DFT results

[GGA-PBEsol] FeAl [Pm-3m]: Fe spin moment = 0.70 Bohr magnetons [lab value: ordered moment = 0 μB (for Fe)]
[RPBE] cubic gadolinium mononitride (GdN) [Fm-3m, no. 225]: cell parameter a = 5.023 angstrom [lab value: a = 4.99 Å (NaCl type)]
[BEEF-vdW] corundum-type titanium sesquioxide [R-3c, no. 167]: elastic tensor component C33 = 292 GPa, elastic tensor component C44 = 93.7 GPa, elastic tensor component C66 = 88.8 GPa
[HSE] GdFeO3-type YTiO3: Ti spin moment = 0.67 Bohr magnetons [lab value: ordered moment = 0.753 μB (for Ti, the component along the 7.6 Å axis, at 2 K, by neutron diffraction, on a powder)]
[BLYP] orthorhombic sodium ditungstate (Na2W2O7) [Cmce, no. 64] (remark: of the electrons alone, at long wavelengths): RI = 1.77, double refraction = 0.229
[AM05] defect chalcopyrite cadmium indium telluride: formation enthalpy = -0.3 eV/atom
[vdW-DF3-opt2] Cr [Im-3m]: Cr spin moment = 0.71 Bohr magnetons [lab value: ordered moment = 0.4 μB (for Cr, neutron diffraction)]
[r²SCAN+U] alpha-iron sesquioxide: G (polycrystalline average) = 92.8 GPa, polycrystalline Young's modulus E = 243 GPa, ν_iso = 0.312, elastic tensor component C11 = 360 GPa, elastic tensor component C12 = 170 GPa, elastic tensor component C13 = 142 GPa [lab value: shear modulus = 94 GPa (hematite), Young's modulus = 228 GPa (298 K), Poisson's ratio = 0.318 (hematite, sample density 5.007 g/cm3, from sound velocities), C11 = 355.9 GPa (single crystal, 298 K, ultrasonic)]
[revPBE] B2 cesium auride: cell volume per atom = 47 Å³ per atom [lab value: volume = 38.60 Å³/atom (293 K, diffraction)]
[B3LYP] monoclinic cadmium tetraphosphide (CdP4) [P21/c, no. 14]: theoretical band gap = 1.8 eV [lab value: band gap = 1.15 eV (monoclinic, polycrystal, thermal gap from electrical measurements, resistivity and Hall constant)]
[rev-vdW-DF2] titanium tin carbide MAX phase [P63/mmc, no. 194]: cell volume per atom = 15 Å³ per atom
[LAK] c-boron nitride (remark: without LO-TO splitting): highest optical phonon frequency at Γ = 1048 cm-1 [lab value: highest zone-centre phonon = 1056 cm⁻¹ (zinc blende (cubic), Raman scattering)]
[SCAN] monoclinic Cu2GeS3 [Cc]: G (polycrystalline average) = 37.6 GPa, polycrystalline Young's modulus E = 98.1 GPa, ν_iso = 0.304, elastic tensor component C11 = 148 GPa, elastic tensor component C12 = 57.3 GPa, elastic tensor component C13 = 49.0 GPa
[PBE+D3] zinc aluminate spinel [Fd-3m, no. 227]: theoretical minimum direct band gap = 4.01 eV
[LDA] tetragonal GdAg2 [I4/mmm, no. 139]: cell volume per atom = 20 Å³ per atom [lab value: volume = 21.84 Å³/atom (diffraction)]
[GGA-PBEsol] alpha-copper indium diselenide: incompressibility = 63 GPa [lab value: bulk modulus = 62 GPa (chalcopyrite)]
[HSE] NiWO4 [P2/c], on the r2SCAN+D4 structure (remark: on the structure from r²SCAN+D4): ε_inf = 5.00
[optB86b-vdW] monoclinic Tl2SnS3 [C2/m, no. 12]: cell parameter a = 22.989 angstrom, cell parameter along the b axis = 3.876 angstrom, lattice constant c = 7.380 angstrom, lattice parameter β = 93.90 °
[HSEsol] orthorhombic barium tetratitanate (BaTi4O9) [Pmmn, no. 59] (remark: of the electrons alone, at long wavelengths): RI = 2.18, double refraction = 0.0616 [lab value: refractive index = 2.38 (orthorhombic, at 589 nm, least principal value)]
[PET-OMATPES (a learned potential that was trained on r²SCAN), at its own relaxed structure and not DFT's] cotunnite-type calcium hydride [Pnma, no. 62]: formation enthalpy = -0.7 eV/atom [lab value: formation enthalpy = -186.2 kJ/mol (298 K)]
[r²SCAN] monoclinic Pb4(BO3)2(SO4) [P21/c, no. 14]: cell volume per atom = 15 Å³ per atom [lab value: volume = 14.55 Å³/atom (294 K, diffraction)]
[revPBE] C1b MnPtSn: formation enthalpy = -0.4 eV/atom
[B3LYP] D019 Mg3Cd: cell volume per atom = 22 Å³ per atom
[DD-RSH-CAM with spin-orbit coupling] gallium(III) arsenide (GaAs), at the r2SCAN geometry: theoretical minimum direct band gap = 1.42 eV [lab value: band gap = 1.42 eV (300 K)]